DFT results

formula; symmetry; observed; method; remark; result
RbK2InAs2; Cmce; -; r2SCAN+rVV10; -; "lattice thermal conductivity along a at 300 K by the Boltzmann equation in r2SCAN 1.00 W/(m K); lattice thermal conductivity along b at 300 K by the Boltzmann equation in r2SCAN 0.66 W/(m K); lattice thermal conductivity along c at 300 K by the Boltzmann equation in r2SCAN 0.92 W/(m K); free path beyond which half of the heat is carried at 300 K by the Boltzmann equation in r2SCAN 20.4 nm; mean lattice thermal conductivity with one isotope of each element at 300 K by the Boltzmann equation in r2SCAN 0.86 W/(m K); share of the heat-carrying phonons' scattering that is by four-phonon collisions at 300 K by the Boltzmann equation in r2SCAN 10.0 %"
BeTe (beryllium telluride); P6_3mc; -; DFT (r2SCAN); -; "lattice thermal conductivity along a at 300 K by the Boltzmann equation in r2SCAN 58.96 W/(m K); lattice thermal conductivity along b at 300 K by the Boltzmann equation in r2SCAN 58.96 W/(m K); lattice thermal conductivity along c at 300 K by the Boltzmann equation in r2SCAN 37.00 W/(m K); free path beyond which half of the heat is carried at 300 K by the Boltzmann equation in r2SCAN 139.3 nm; mean lattice thermal conductivity with one isotope of each element at 300 K by the Boltzmann equation in r2SCAN 96.42 W/(m K); share of the heat-carrying phonons' scattering that is by four-phonon collisions at 300 K by the Boltzmann equation in r2SCAN 9.6 %"
mercury zinc sulfide (Hg3ZnS4); Pmn2_1; -; r2SCAN+rVV10; -; "lattice thermal conductivity along a at 300 K by the Boltzmann equation in r2SCAN 0.57 W/(m K); lattice thermal conductivity along b at 300 K by the Boltzmann equation in r2SCAN 0.50 W/(m K); lattice thermal conductivity along c at 300 K by the Boltzmann equation in r2SCAN 0.55 W/(m K); free path beyond which half of the heat is carried at 300 K by the Boltzmann equation in r2SCAN 16.0 nm; mean lattice thermal conductivity with one isotope of each element at 300 K by the Boltzmann equation in r2SCAN 0.54 W/(m K); share of the heat-carrying phonons' scattering that is by four-phonon collisions at 300 K by the Boltzmann equation in r2SCAN 38.0 %"
antiperovskite BiCa3N; -; -; DFT (r2SCAN); -; "lattice thermal conductivity along a at 300 K by the Boltzmann equation in r2SCAN 5.12 W/(m K); lattice thermal conductivity along b at 300 K by the Boltzmann equation in r2SCAN 5.12 W/(m K); lattice thermal conductivity along c at 300 K by the Boltzmann equation in r2SCAN 5.12 W/(m K); free path beyond which half of the heat is carried at 300 K by the Boltzmann equation in r2SCAN 9.2 nm; mean lattice thermal conductivity with one isotope of each element at 300 K by the Boltzmann equation in r2SCAN 5.18 W/(m K); share of the heat-carrying phonons' scattering that is by four-phonon collisions at 300 K by the Boltzmann equation in r2SCAN 7.8 %"
Sn2PbGeTe4; Pm; -; r2SCAN+rVV10; -; "lattice thermal conductivity along a at 300 K by the Boltzmann equation in r2SCAN 0.45 W/(m K); lattice thermal conductivity along b at 300 K by the Boltzmann equation in r2SCAN 1.56 W/(m K); lattice thermal conductivity along c at 300 K by the Boltzmann equation in r2SCAN 1.03 W/(m K); free path beyond which half of the heat is carried at 300 K by the Boltzmann equation in r2SCAN 8.0 nm; mean lattice thermal conductivity with one isotope of each element at 300 K by the Boltzmann equation in r2SCAN 1.03 W/(m K); share of the heat-carrying phonons' scattering that is by four-phonon collisions at 300 K by the Boltzmann equation in r2SCAN 17.5 %"
CuSbTe2; C2/m; CuSbTe2 (phase not stated): thermal conductivity = 1.34 W/(m K); r2SCAN+rVV10; -; "lattice thermal conductivity along a at 300 K by the Boltzmann equation in r2SCAN 1.33 W/(m K); lattice thermal conductivity along b at 300 K by the Boltzmann equation in r2SCAN 1.74 W/(m K); lattice thermal conductivity along c at 300 K by the Boltzmann equation in r2SCAN 0.56 W/(m K); free path beyond which half of the heat is carried at 300 K by the Boltzmann equation in r2SCAN 14.5 nm; mean lattice thermal conductivity with one isotope of each element at 300 K by the Boltzmann equation in r2SCAN 1.21 W/(m K); share of the heat-carrying phonons' scattering that is by four-phonon collisions at 300 K by the Boltzmann equation in r2SCAN 9.4 %"
WO3 (tungsten(VI) oxide); Pbcm; -; DFT (r2SCAN); -; "lattice thermal conductivity along a at 300 K by the Boltzmann equation in r2SCAN 10.16 W/(m K); lattice thermal conductivity along b at 300 K by the Boltzmann equation in r2SCAN 5.91 W/(m K); lattice thermal conductivity along c at 300 K by the Boltzmann equation in r2SCAN 7.46 W/(m K); free path beyond which half of the heat is carried at 300 K by the Boltzmann equation in r2SCAN 14.8 nm; mean lattice thermal conductivity with one isotope of each element at 300 K by the Boltzmann equation in r2SCAN 7.16 W/(m K); share of the heat-carrying phonons' scattering that is by four-phonon collisions at 300 K by the Boltzmann equation in r2SCAN 8.4 %"
Sc4Se5S; C2/m; -; DFT (r2SCAN); without scattering by electrons; "lattice thermal conductivity along a at 300 K by the Boltzmann equation in r2SCAN 2.95 W/(m K); lattice thermal conductivity along b at 300 K by the Boltzmann equation in r2SCAN 5.55 W/(m K); lattice thermal conductivity along c at 300 K by the Boltzmann equation in r2SCAN 2.06 W/(m K); mean lattice thermal conductivity with one isotope of each element at 300 K by the Boltzmann equation in r2SCAN 3.56 W/(m K); lattice thermal conductivity in its best direction at 300 K by the Boltzmann equation in r2SCAN 5.55 W/(m K)"
holmium scandium sulfide (HoScS3); Pnma; -; DFT (r2SCAN); -; "lattice thermal conductivity along a at 300 K by the Boltzmann equation in r2SCAN 2.27 W/(m K); lattice thermal conductivity along b at 300 K by the Boltzmann equation in r2SCAN 2.06 W/(m K); lattice thermal conductivity along c at 300 K by the Boltzmann equation in r2SCAN 1.87 W/(m K); free path beyond which half of the heat is carried at 300 K by the Boltzmann equation in r2SCAN 12.7 nm; mean lattice thermal conductivity with one isotope of each element at 300 K by the Boltzmann equation in r2SCAN 2.08 W/(m K); share of the heat-carrying phonons' scattering that is by four-phonon collisions at 300 K by the Boltzmann equation in r2SCAN 14.5 %"
protactinium cobalt germanide (PaCoGe); P6_3mc; -; DFT (r2SCAN); -; "lattice thermal conductivity along a at 300 K by the Boltzmann equation in r2SCAN 1.89 W/(m K); lattice thermal conductivity along b at 300 K by the Boltzmann equation in r2SCAN 1.89 W/(m K); lattice thermal conductivity along c at 300 K by the Boltzmann equation in r2SCAN 2.52 W/(m K); free path beyond which half of the heat is carried at 300 K by the Boltzmann equation in r2SCAN 9.9 nm; mean lattice thermal conductivity with one isotope of each element at 300 K by the Boltzmann equation in r2SCAN 2.11 W/(m K); share of the heat-carrying phonons' scattering that is by four-phonon collisions at 300 K by the Boltzmann equation in r2SCAN 9.0 %"
CuLaTeSe; P2_1/c; -; r2SCAN+rVV10; -; "lattice thermal conductivity along a at 300 K by the Boltzmann equation in r2SCAN 1.37 W/(m K); lattice thermal conductivity along b at 300 K by the Boltzmann equation in r2SCAN 2.42 W/(m K); lattice thermal conductivity along c at 300 K by the Boltzmann equation in r2SCAN 1.54 W/(m K); free path beyond which half of the heat is carried at 300 K by the Boltzmann equation in r2SCAN 32.8 nm; mean lattice thermal conductivity with one isotope of each element at 300 K by the Boltzmann equation in r2SCAN 1.78 W/(m K); share of the heat-carrying phonons' scattering that is by four-phonon collisions at 300 K by the Boltzmann equation in r2SCAN 9.5 %"
sodium niobium oxide (NaNbO2); P6_3/mmc; -; DFT (r2SCAN); -; "lattice thermal conductivity along a at 300 K by the Boltzmann equation in r2SCAN 41.56 W/(m K); lattice thermal conductivity along b at 300 K by the Boltzmann equation in r2SCAN 41.56 W/(m K); lattice thermal conductivity along c at 300 K by the Boltzmann equation in r2SCAN 8.68 W/(m K); free path beyond which half of the heat is carried at 300 K by the Boltzmann equation in r2SCAN 40.9 nm; mean lattice thermal conductivity with one isotope of each element at 300 K by the Boltzmann equation in r2SCAN 30.62 W/(m K); share of the heat-carrying phonons' scattering that is by four-phonon collisions at 300 K by the Boltzmann equation in r2SCAN 6.0 %"
calcium lanthanum cerium nitride (Ca3La7Ce3N13); Cm; -; DFT (r2SCAN); -; "lattice thermal conductivity along a at 300 K by the Boltzmann equation in r2SCAN 1.73 W/(m K); lattice thermal conductivity along b at 300 K by the Boltzmann equation in r2SCAN 2.59 W/(m K); lattice thermal conductivity along c at 300 K by the Boltzmann equation in r2SCAN 1.58 W/(m K); free path beyond which half of the heat is carried at 300 K by the Boltzmann equation in r2SCAN 9.4 nm; mean lattice thermal conductivity with one isotope of each element at 300 K by the Boltzmann equation in r2SCAN 1.98 W/(m K); share of the heat-carrying phonons' scattering that is by four-phonon collisions at 300 K by the Boltzmann equation in r2SCAN 13.6 %"
Mg3Pb2Ca2Tl2Ge4S16; I-42d; -; DFT (r2SCAN); -; "lattice thermal conductivity along a at 300 K by the Boltzmann equation in r2SCAN 0.51 W/(m K); lattice thermal conductivity along b at 300 K by the Boltzmann equation in r2SCAN 0.51 W/(m K); lattice thermal conductivity along c at 300 K by the Boltzmann equation in r2SCAN 0.43 W/(m K); free path beyond which half of the heat is carried at 300 K by the Boltzmann equation in r2SCAN 19.9 nm; mean lattice thermal conductivity with one isotope of each element at 300 K by the Boltzmann equation in r2SCAN 0.49 W/(m K); share of the heat-carrying phonons' scattering that is by four-phonon collisions at 300 K by the Boltzmann equation in r2SCAN 18.0 %"
InAl3Sb4; P-43m; -; r2SCAN+rVV10; -; "lattice thermal conductivity along a at 300 K by the Boltzmann equation in r2SCAN 20.96 W/(m K); lattice thermal conductivity along b at 300 K by the Boltzmann equation in r2SCAN 20.96 W/(m K); lattice thermal conductivity along c at 300 K by the Boltzmann equation in r2SCAN 20.96 W/(m K); free path beyond which half of the heat is carried at 300 K by the Boltzmann equation in r2SCAN 299.5 nm; mean lattice thermal conductivity with one isotope of each element at 300 K by the Boltzmann equation in r2SCAN 21.22 W/(m K); share of the heat-carrying phonons' scattering that is by four-phonon collisions in r2SCAN with dispersion forces at 300 K 16 %"
ruthenium titanium germanide (Ru2TiGe); P6_3/mmc; Ru2TiGe (Fm-3m): thermal conductivity = 11.2 W/(m K) (polycrystal, 300 K, less the electrons' part, PPMS thermal transport); r2SCAN+rVV10; "without scattering by electrons; metallic, and in good metals electrons carry most of the heat; the lattice part leaves out scattering by electrons, so may be too high"; "lattice thermal conductivity along a at 300 K by the Boltzmann equation in r2SCAN 2.83 W/(m K); lattice thermal conductivity along b at 300 K by the Boltzmann equation in r2SCAN 2.83 W/(m K); lattice thermal conductivity along c at 300 K by the Boltzmann equation in r2SCAN 3.50 W/(m K); mean lattice thermal conductivity with one isotope of each element at 300 K by the Boltzmann equation in r2SCAN 3.09 W/(m K); lattice thermal conductivity in its best direction at 300 K by the Boltzmann equation in r2SCAN 3.50 W/(m K)"